First-principles data

- HfAuGe (space group I4/mmm): PBEsol average volume per atom 17.7 Å³ per atom
- FeCoGeSi (space group P21): PET-OMat-S (machine-learned potential) average volume per atom 11.7 Å³ per atom
- Mo2CuNiAl8 (space group P4/mmm): PBE average volume per atom 17.6 Å³ per atom
- AlCa2AsO6 (space group Fm-3m), under an applied pressure of 6 GPa: CHGNet 0.3.0 (machine-learned potential) average volume per atom 10.3 Å³ per atom
- CuPt-ordered In0.5Ga0.5P, (0001) biaxial strain, ε = -2%: PBE average volume per atom 22.9 Å³ per atom
- ZrMoN2 (space group P-6m2), at 5 GPa: PET-OMat-S (machine-learned potential) average volume per atom 10.7 Å³ per atom
- ordered W0.25Mo0.75Te2 (space group Pmm2), (010) biaxial strain, ε = -2%: rVV10 average volume per atom 25.8 Å³ per atom
- Al5C3N (space group P63/mmc), ε_[0001] = +2%, uniaxial: PET-MAD-S 1.6 (machine-learned potential) average volume per atom 11.3 Å³ per atom [observed: unstrained Al5C3N (P63mc): volume 11.22 Å³/atom (diffraction)]
- CoB (space group Pnma): PBE average volume per atom 7.8 Å³ per atom [observed: volume 7.86 Å³/atom (diffraction)]
- gamma-WO3: PET-MAD-S 1.6 (machine-learned potential) average volume per atom 13.6 Å³ per atom [observed: volume 13.24 Å³/atom (diffraction)]
- SnGaMo3Zr3 (space group R3), ε_[1-100] = +1.5%, uniaxial: LDA average volume per atom 17.6 Å³ per atom
- CuAu-I ordered In0.5Ga0.5As: LDA average volume per atom 25.2 Å³ per atom
- Zn7SSe6 (space group Imm2), ε_[100] = -1.2%, uniaxial: Stillinger-Weber (force field) average volume per atom 22.3 Å³ per atom
- CoMn (space group P-6m2): r2SCAN average volume per atom 10.1 Å³ per atom
- Sc2Al3BN6 (space group P3m1): PBE average volume per atom 11.2 Å³ per atom
- ordered W0.5Mo0.5 (space group Cmmm), (010) biaxial strain, ε = -1%: PET-OMat-S (machine-learned potential) average volume per atom 15.8 Å³ per atom
- Ti3NbO8 (space group Pmm2): PBEsol average volume per atom 17.3 Å³ per atom
- InGaSSe (space group P-6m2), at 6 GPa: MACE-MPA-0+D3(BJ) (machine-learned potential) average volume per atom 22.4 Å³ per atom
- Cu3TaTi2 (space group P3m1): PBEsol average volume per atom 14.4 Å³ per atom
- MoSeTe (space group P-6m2), (0001) biaxial strain, ε = -2%: LDA average volume per atom 21.3 Å³ per atom
- Au3Zn (space group Pm-3m): optB88-vdW average volume per atom 17.4 Å³ per atom [observed: Au3Zn (Cmce): volume 16.26 Å³/atom (diffraction)]
- ordered W0.375Mo0.625N (space group Cm), ε_[001] = +1%, uniaxial: PBE average volume per atom 10.2 Å³ per atom
- YScAl2O6 (space group I-42m): PBE average volume per atom 10.0 Å³ per atom
- hcp Pd (space group P63/mmc): rev-vdW-DF2 average volume per atom 15.1 Å³ per atom [observed: Pd (Fm-3m): volume 14.75 Å³/atom (diffraction)]